First-principles data

r2SCAN+rVV10 run on YZn3Co2 in Cmmm finished: net moment = 0.43 μB/atom
DFT-r2SCAN run on MnFe2Ge3 in Cmmm finished: net moment = 1.07 μB/atom
DFT-r2SCAN run on Ni7Ge in Fm-3m, +1.2% biaxial strain in the (001) plane finished: net moment = 0.47 μB/atom
DFT-r2SCAN run on SrEuAu2P2 in Imm2, on the lattice of SrCaAu2P2 finished: net moment = 1.16 μB/atom
HISS run on MoRuNiAl in F-43m finished: net moment = 0.75 μB/atom
WC run on Zr2FeZn in P4/mmm finished: net moment = 0.11 μB/atom
DFT-HSE06 run on Mn2Ga2S5 in P-3m1 (remark: not the ground state) finished: net moment = 1.11 μB/atom
r2SCAN+rVV10 run on CoFeSb in P4/nmm finished: net moment = 1.52 μB/atom
DFT-r2SCAN run on VCo in Pm-3m, on the lattice of VRu finished: net moment = 0.99 μB/atom
AM05 run on V3Zn in Pm-3n, on the lattice of V3Au finished: net moment = 0.34 μB/atom
DFT-HSE06 run on VPt in Pm-3m finished: net moment = 1.46 μB/atom
DFT-PBEsol run on isoferroplatinum (FePt3), -1.6% biaxial strain in the (001) plane (remark: not the ground state) finished: net moment = 1.06 μB/atom; vs experimental value: unstrained Fe0.25Pt0.75 (alloy, Fm-3m): saturation moment per atom = 0.94 μB (4.2 K, magnetization)
MS-B86bl run on TiFeIrZn in F-43m finished: net moment = 0.22 μB/atom
rev-vdW-DF2 run on Mn2Ge in P6_3/mmc, +0.5% biaxial strain in the (0001) plane finished: net moment = 1.41 μB/atom
r2SCAN+rVV10 run on Ge2MoSiO6 in R3 finished: net moment = 0.20 μB/atom
PBEsol+SOC run on ScMnPb in P6_3/mmc finished: net moment = 0.87 μB/atom
vdW-DF2 run on ScSbNi2O6 in R3, -1.5% biaxial strain in the (11-20) plane (remark: not the ground state) finished: net moment = 0.40 μB/atom
DFT-HSE06 run on NiPt5Co2 in I4/mmm finished: net moment = 0.89 μB/atom
LDA (VWN) run on MoNiAl in P-6m2 (remark: doubtful) finished: net moment = 0.00 μB/atom
HSE12 run on ordered MnFe2Al1.5In1.5 in I4/mmm (remark: doubtful: it relaxed to a cell whose proportions differ from the given one's by over 8%) finished: net moment = 1.65 μB/atom
DFT-HSE06 run on ZnCoP2O7 in P1 finished: net moment = 0.27 μB/atom
DFT-PBEsol run on Sr2CrNbO6 in C2/m, +3% uniaxial strain along [010], other dimensions held (remark: not the ground state) finished: net moment = 0.30 μB/atom
HISS run on W3Mn in Cmmm finished: net moment = 0.81 μB/atom
DFT-r2SCAN run on MnPt2 in Immm (remark: not the ground state) finished: net moment = 1.41 μB/atom
r2SCAN+rVV10 run on C1b MnRhSb finished: net moment = 1.22 μB/atom; vs experimental value: saturation moment per atom = 1.21 μB (C1_b half-Heusler)
AM05 run on CoNi3Ag2 in P2/m finished: net moment = 0.55 μB/atom
AM05 run on Li4Co in I4/m finished: net moment = 0.27 μB/atom
r2SCAN+rVV10 run on MnNi in P4/mmm, on the lattice of MnCu finished: net moment = 0.00 μB/atom
DFT-HSE06 run on KGdTe2 in R-3m, -0.8% uniaxial strain along [0001] finished: net moment = 1.75 μB/atom
PBEsol+U run on Sm2Rh6BC in Fm-3m (remark: doubtful: the cells may be in different spin or electronic states, so their differences needn't come from the stated change) finished: net moment = 1.02 μB/atom
HISS run on Ni2Co3Pd in P-6m2, -1.5% biaxial strain in the (11-20) plane, other dimensions held (remark: doubtful: the cell isn't fully relaxed) finished: net moment = 1.33 μB/atom
DFT-HSE06 run on CoPt4Zn in P4/mmm finished: net moment = 0.46 μB/atom